Computed values

We ran LDA (VWN) on tetragonal ScAg$_5$ intermetallic (#123) and found that its density of states within about 0.2 eV of the Fermi level is 0.436 states/eV per atom.
When ReB2-type B$_2$Ru (#194) (under uniaxial strain of -1% in the [0001] direction) is calculated with r²SCAN+SOC, the density of states within about 0.2 eV of the Fermi level is 0.328 states/eV per atom, the energy relative to the unstrained cell is 2.240 meV/atom and the uniaxial stress, positive in tension is -7.960 GPa.
We ran r²SCAN+rVV10 on GeTe (Cmc21) (on the lattice of SiTe) and found that its density of states within about 0.2 eV of the Fermi level is 0.174 states/eV per atom and its mean Fermi velocity is 3.312 10⁵ m/s.
We ran OFR2 on Sc2N (P63mc) (+2.4% biaxial strain in the (11-20) plane) and found that its density of states within about 0.2 eV of the Fermi level is 0.774 states/eV per atom, its energy relative to the unstrained cell is 12.03 meV/atom and its mean in-plane stress, positive in tension is 5.188 GPa.
When tetragonal CoPt$_2$Pd$_2$ intermetallic (#107) is calculated with mBEEF, the density of states within about 0.2 eV of the Fermi level is 1.153 states/eV per atom, the spin polarisation near the Fermi level is -34.22 % and the largest spin moment on one atom is 2.208 μB.
When trigonal S$_2$SeY$_3$ (#164) is calculated with r²SCAN, the density of states within about 0.2 eV of the Fermi level is 0.471 states/eV per atom, the Drude plasma energy (mean over directions) is 5.345 eV, the Drude plasma energy (in the basal plane) is 5.393 eV, the Drude plasma energy (along c) is 5.246 eV, the resistivity times mean free path, ρλ (mean over directions) is 13.14 10⁻¹⁶ Ω m² and the resistivity times mean free path, ρλ (in the basal plane) is 12.82 10⁻¹⁶ Ω m².
We ran r²SCAN on cubic HfRu$_2$In intermetallic (#225) and found that its density of states within about 0.2 eV of the Fermi level is 0.973 states/eV per atom, its mean Fermi velocity is 3.038 10⁵ m/s, its Drude plasma energy (mean over directions) is 4.160 eV and its resistivity times mean free path, ρλ (mean over directions) is 10.39 10⁻¹⁶ Ω m².
We ran r²SCAN+SOC on monoclinic BaN$_2$ (barium nitride) (#15) and found that its density of states within about 0.2 eV of the Fermi level is 0.474 states/eV per atom.
When alpha-Ti (P63/mmc) (+0.5% biaxial strain in the (10-10) plane) is calculated with optB86b-vdW, the density of states within about 0.2 eV of the Fermi level is 1.157 states/eV per atom, the mean Fermi velocity is 2.655 10⁵ m/s, the Drude plasma energy (mean over directions) is 3.864 eV, the resistivity times mean free path, ρλ (mean over directions) is 11.61 10⁻¹⁶ Ω m², the energy relative to the unstrained cell is 0.473 meV/atom and the mean in-plane stress, positive in tension is 0.894 GPa. Experiment gives unstrained Ti (P63/mmc) a plasma energy of 2.52 eV (Drude fit by eye to infrared optical constants).
When monoclinic Ag$_3$AuIn$_2$La$_2$Mg$_2$ (#5) is calculated with LDA (remark: doubtful), the density of states within about 0.2 eV of the Fermi level is 0.653 states/eV per atom.
When rhombohedral CGeSi$_6$ (#160) is calculated with LDA, the density of states within about 0.2 eV of the Fermi level is 0.056 states/eV per atom.
We ran PBEsol on hexagonal AsGe$_2$Ti$_3$Zr$_3$ (#189) and found that its density of states within about 0.2 eV of the Fermi level is 0.377 states/eV per atom.
We ran BLYP on orthorhombic LuRu$_2$RhB$_2$ (lutetium ruthenium rhodium boride) (#65) and found that its density of states within about 0.2 eV of the Fermi level is 0.555 states/eV per atom.
When TaW3Mo4 (Pmmm) (-1.5% biaxial strain in the (100) plane) is calculated with PBEsol, the density of states within about 0.2 eV of the Fermi level is 0.512 states/eV per atom and the mean in-plane stress, positive in tension is -9.122 GPa.
When Ti6AgGe (P-6m2) is calculated with r²SCAN (remark: doubtful: the average over energy may be far from the value at the Fermi level itself, and can even change the other way), the density of states within about 0.2 eV of the Fermi level is 1.046 states/eV per atom.
When monoclinic NiCoSi$_2$ (nickel cobalt silicide) (#4) (at the lattice parameters of IrCoSi$_2$) is calculated with r²SCAN, the density of states within about 0.2 eV of the Fermi level is 0.447 states/eV per atom.